Computed values

* GeIBr (space group F-43m): hybrid DFT (HSE06) computed minimum direct energy gap 3.14 eV
* NaLaOsH6 (space group F-43m): DFT (r2SCAN) computed minimum direct energy gap 3.07 eV
* gamma-GaSe: r²SCAN+D4 computed minimum direct energy gap 1.48 eV; vs experiment: band gap = 2.0 eV
* Cd4P5I (space group I-4): hybrid DFT (HSE06) computed minimum direct energy gap 2.02 eV
* KLiPdAs2 (space group Cmcm): hybrid DFT (HSE06) computed minimum direct energy gap 1.07 eV
* MnNiLi<sub>3</sub>O<sub>5</sub> (space group C2): r²SCAN+U computed minimum direct energy gap 1.09 eV
* SrGeF<sub>6</sub> (space group R-3): DFT (r2SCAN) computed minimum direct energy gap 7.01 eV
* Cu3In7Sn2S16 (space group Pmm2): hybrid DFT (HSE06) computed minimum direct energy gap 1.35 eV
* PdCs<sub>2</sub>S<sub>2</sub> (space group Immm): hybrid DFT (HSE06) computed minimum direct energy gap 2.66 eV
* IBr (space group Cmcm): hybrid DFT (HSE06) computed minimum direct energy gap 2.45 eV
* PtK<sub>2</sub> (space group Fm-3m): hybrid DFT (HSE06) computed minimum direct energy gap 2.37 eV
* HfNaCsF<sub>6</sub> (space group F-43m): hybrid DFT (HSE06) computed minimum direct energy gap 9.58 eV
* rock salt MnSe: hybrid DFT (HSE06) computed minimum direct energy gap 3.07 eV; vs experiment: MnSe (F-43m): band gap = 3.4 eV (film)
* GaBrCl<sub>2</sub> (space group C2/m): hybrid DFT (HSE06) computed minimum direct energy gap 5.13 eV
* BiF<sub>5</sub> (space group I4/m): DFT (r2SCAN) computed minimum direct energy gap 3.13 eV
* AlZn<sub>2</sub>K<sub>2</sub>As<sub>3</sub> (space group Pm): hybrid DFT (HSE06) computed minimum direct energy gap 1.26 eV
* Cd<sub>2</sub>HgLi<sub>3</sub>Sb<sub>3</sub> (space group I-4m2): hybrid DFT (HSE06) computed minimum direct energy gap 0.43 eV
* Cs2Te5 (space group C2/m): hybrid DFT (HSE06) computed minimum direct energy gap 1.25 eV
* TiHfO<sub>4</sub> (space group Pca2<sub>1</sub>): DFT (r2SCAN) computed minimum direct energy gap 3.40 eV
* Li<sub>2</sub>SbO<sub>5</sub>P (space group P4/ncc): hybrid DFT (HSE06) computed minimum direct energy gap 5.11 eV
* LiAlSiO4 (space group P6422): hybrid DFT (HSE06) computed minimum direct energy gap 6.65 eV
* CsP4O6Cl (space group P6/mmm): hybrid DFT (HSE06) computed minimum direct energy gap 4.58 eV
* trigonal Mo<sub>2</sub>HfO<sub>8</sub> (space group P-3m1): PBE0 computed minimum direct energy gap 5.73 eV, calculated density 4.28 g/cm^3
* CdNaSb (space group F-43m): DFT (r2SCAN) computed minimum direct energy gap 0.30 eV
* GaBaH<sub>4</sub>F (space group R3): hybrid DFT (HSE06) computed minimum direct energy gap 6.12 eV
* GeSb<sub>2</sub>Se<sub>3</sub>S (space group R3m): hybrid DFT (HSE06) computed minimum direct energy gap 0.68 eV
* LiSb<sub>3</sub>O<sub>4</sub>Br<sub>2</sub> (space group Amm2): DFT (r2SCAN) computed minimum direct energy gap 2.95 eV
* KLiBaH4 (space group I4mm): hybrid DFT (HSE06) computed minimum direct energy gap 4.41 eV
* WTiLi<sub>2</sub>O<sub>6</sub> (space group Pc): hybrid DFT (HSE06) computed minimum direct energy gap 3.70 eV, bandgap calculated with spin–orbit coupling (SOC) 3.69 eV
* SrCdSn2O6 (space group R3): hybrid DFT (HSE06) computed minimum direct energy gap 3.43 eV, calculated density 6.43 g/cm^3, energy relative to competing phases 27 meV per atom
* InZnPS (space group P-42<sub>1</sub>m): hybrid DFT (HSE06) computed minimum direct energy gap 1.84 eV, calculated density 4.42 g/cm^3, energy relative to competing phases 47 meV per atom
* InGa2AsP2 (space group Imm2): hybrid DFT (HSE06) computed minimum direct energy gap 1.52 eV, calculated density 4.74 g/cm^3